First-principles data

Calculations on Ag at the Cu position in stannite Cu2ZnSiTe4 (1/8 substitution) with GGA-PBEsol yield an energy of substitution of 0.20 eV.

With mBEEF, we obtain for the Ir4 Rh1(10-11) surface (R-3m, rhombohedral) (t_film = 7.0 Å) (remark: doubtful: it includes the strain energy of another functional's geometry) a surface energy σ of 3.03 J/m2.

Calculations on Co2 Cu1 Nb1 Ta2 (I4/mmm, tetragonal) with HSE12s yield a theoretical bandgap energy of 0.00 eV.

With r²SCAN, we obtain for a neutral Pt vacancy in BaPtN (P42/mmc) (24-atom cell) a density of electronic states g(E) within roughly 0.4 eV on either side of the Fermi level of 0.438 states/eV per atom.

With HSE12, we obtain for the Nb1 Pt1 Si1(001) surface (Pnma, orthorhombic) (t_film = 7.4 Å) a density of electronic states g(E) within roughly 0.2 eV on either side of the Fermi level of 0.321 states/eV per atom.

Calculations on In2Te4S (C2/m) with r2SCAN+D3(BJ) yield an enthalpy of formation of -0.22 eV per atom.

With GGA-PBEsol, we obtain for Mg2Ta4Se3S5 (Pm) an average volume per atom of 18.6 A^3/atom.

With BEEF-vdW, we obtain for the (110) surface of Ag3Zn2F8 (C2/m) (11.1 Å film) a CBM depth below vacuum of 7.37 eV.

Experimentally, CuBS2 (I-42d) has an optical gap of 3.61 eV (at an unstated temperature, by diffuse reflectance, on a powder). With DD-r2SCANH, we obtain for Co substituting for B in CuBS2 (I-42d) (1 in 10) a theoretical largest eigenvalue gap in the neighborhood of the Fermi level of 1.756 eV, a theoretical E_LUMO − E_HOMO of 0.000 eV, a net spin magnetisation per cell of 2 Bohr magnetons and a maximum site-projected spin moment of 2.284 Bohr magnetons.

With GFN1-xTB (tight binding), we obtain for Ge1 Si7 (Pmm2, orthorhombic) a theoretical largest eigenvalue gap in the neighborhood of the Fermi level of 0.282 eV and a theoretical E_LUMO − E_HOMO of 0.282 eV.

With GGA-PBEsol, we obtain for Cu at the Mg position (site 1 of 3) in Ga2 Mg3 O8 Sn1 (Cm, monoclinic) (1/6 substitution) (remark: doubtful) a theoretical largest eigenvalue gap in the neighborhood of the Fermi level of 0.221 eV.

Calculations on Fe substituting for Pt in SnPtO4 (I41md) (25% Fe) with r²SCAN (remark: doubtful: the moment doesn't fit the electron count, so bands are partly filled on this k-mesh) yield a net spin magnetisation per cell of 4.658 Bohr magnetons and a maximum site-projected spin moment of 3.886 Bohr magnetons.

Calculations on In at the Sn position in As1 Sb1 Sn1 Zn1 (I212121, orthorhombic) (1/8 substitution) with r²SCAN yield an energy of substitution of -0.15 eV.

With HSE06, we obtain for a slab model of the (110) surface of Co2 Mg1 Nb1 (thickness ≈ 9 Å, Ir substituted for the outermost Co) a theoretical bandgap energy of 0.00 eV.

With r2SCAN+D3(BJ)-ATM, we obtain for S substituting for Te (next to 3 Na, 1 Sr and 2 Th) in Na2SrThTe4 (P2/m) (1 in 16) (remark: doubtful: it includes the strain energy of another functional's geometry) an energy of substitution of -0.99 eV.

Calculations on Rh2 Sn1 Ti1 (I4/mmm, tetragonal) with HSE06 yield a density of electronic states g(E) within roughly 0.4 eV on either side of the Fermi level of 0.242 states/eV per atom.